DFT results

Experimentally, Bi2Se3 (phase not stated) has a band gap of 0.3 eV (direct). With HSE, we obtain for orthorhombic Bi2Se3 a computed E_gap of 1.35 eV.
Experimentally, BN (R3m) has an optical gap of 5.95 eV (3-layer polytype, 8 K, micro-photoluminescence). With HSE, we obtain for rhombohedral BN a computed E_gap of 5.55 eV.
Calculations on ZrTaBC in Cmcm with r²SCAN yield a computed E_gap of 0.00 eV.
With HSE, we obtain for Cu3Al4SbSe6 in R3 a computed E_gap of 2.42 eV.